Within PET-MAD-S 1.6 (machine-learned potential), rhombohedral LaSF in No. 166 is found to have an enthalpy of formation of -3.39 eV per atom.
MgCdZn3Se5 in R3m was studied in r2SCAN+D3(BJ) (remark: doubtful: it includes the strain energy of another functional's geometry), where its enthalpy of formation equals -0.92 eV per atom.
Within PET-OMat-S (machine-learned potential), Al3As2Sb in P31m is found to have an enthalpy of formation of -0.34 eV per atom.
Within HSE06, orthorhombic TiNbSi₂ in No. 71 (remark: doubtful: it includes the strain energy of another functional's geometry) is found to have an enthalpy of formation of -0.52 eV per atom.
rhombohedral Cs₂AuBr in No. 160 was studied in rSCAN (remark: doubtful: it includes the strain energy of another functional's geometry), where its enthalpy of formation equals -1.15 eV per atom.
tetragonal BaAu₂Si₂ in No. 139 was studied in vdW-DF-cx, where its enthalpy of formation equals -0.50 eV per atom.
Within r2SCAN+D3(BJ), cubic RbCs₂Bi in No. 225 is found to have an enthalpy of formation of -0.47 eV per atom.
tetragonal Na₂CuNbS₄ in No. 121 was studied in PBEsol, where its enthalpy of formation equals -0.85 eV per atom.
Within HSE06, InGa3PAs3 in Pmm2 is found to have an enthalpy of formation of -0.42 eV per atom.
Heusler FeCo₂Sn was studied in PET-OMat-S (machine-learned potential), where its enthalpy of formation equals -0.02 eV per atom.
Within LDA, tetragonal ordered CuS₀.₅Te₀.₅ in No. 122 (remark: doubtful: it includes the strain energy of another functional's geometry) is found to have an enthalpy of formation of -0.12 eV per atom.
Within r2SCAN, InGa2AlSb2As2 in Amm2 is found to have an enthalpy of formation of -0.31 eV per atom.
orthorhombic HfSnS₄ in No. 65 was studied in PBEsol, where its enthalpy of formation equals -0.88 eV per atom.
tetragonal LaLuCu₂O₂Se₂ in No. 99 was studied in r2SCAN+D3(BJ)-ATM, where its enthalpy of formation equals -2.17 eV per atom.
Within vdW-DF2, ZnZr2N in R3m is found to have an enthalpy of formation of -0.93 eV per atom.
cubic BaPt₄In in No. 216 was studied in SCAN+rVV10, where its enthalpy of formation equals -0.62 eV per atom.
trigonal NaSrAlF₆ in No. 149 was studied in PBEsol, where its enthalpy of formation equals -3.54 eV per atom.
Within PBEsol, GaB2P2Sb in P3m1 is found to have an enthalpy of formation of 0.04 eV per atom.
monoclinic ZrTiN₂O in No. 12 was studied in LDA (remark: doubtful: it includes the strain energy of another functional's geometry), where its enthalpy of formation equals -2.43 eV per atom.
Within HSE06, trigonal Ba₂NH in No. 164 is found to have an enthalpy of formation of -0.53 eV per atom.
Within AM05, Sc3Bi2Se in Immm is found to have an enthalpy of formation of -1.00 eV per atom.
Within r2SCAN, Nb2N2SO in P-1 is found to have an enthalpy of formation of -1.40 eV per atom.
Within PET-OMAD-S (machine-learned potential), monoclinic Na₂SnZrSe₄ in No. 10 is found to have an enthalpy of formation of -1.08 eV per atom.
Within optB88-vdW, YGeNO2 in Imma (remark: doubtful: it includes the strain energy of another functional's geometry) is found to have an enthalpy of formation of -2.02 eV per atom.
tetragonal Ba₃Eu₃Ca₂Mg₄ in No. 139 was studied in r2SCAN (remark: not the ground state), where its enthalpy of formation equals -0.02 eV per atom.
monoclinic ordered In₀.₅Al₀.₅P₀.₇₅Sb₀.₂₅ in No. 8 was studied in r2SCAN+D3(BJ)-ATM, where its enthalpy of formation equals -0.42 eV per atom.
famatinite (Cu₃SbS₄) was studied in r2SCAN, where its enthalpy of formation equals -0.33 eV per atom. As measured, it has a formation enthalpy of -248 kJ/mol, or -0.321 eV/atom (powder, 298 K, EMF).
Within WC, cubic CdLa₃O in No. 221 is found to have an enthalpy of formation of -1.34 eV per atom.
tetragonal Rb₂CdZrO₄ in No. 82 was studied in optB88-vdW, where its enthalpy of formation equals -2.31 eV per atom.
Within PBEsol, monoclinic Cs₂NaTaTe₃Se in No. 8 is found to have an enthalpy of formation of -0.79 eV per atom.
Within r2SCAN, tetragonal Cu₅SnSi in No. 123 is found to have an enthalpy of formation of 0.03 eV per atom.
Within SevenNet-0+D3(BJ) (machine-learned potential), Li6PO5I in F-43m is found to have an enthalpy of formation of -2.21 eV per atom.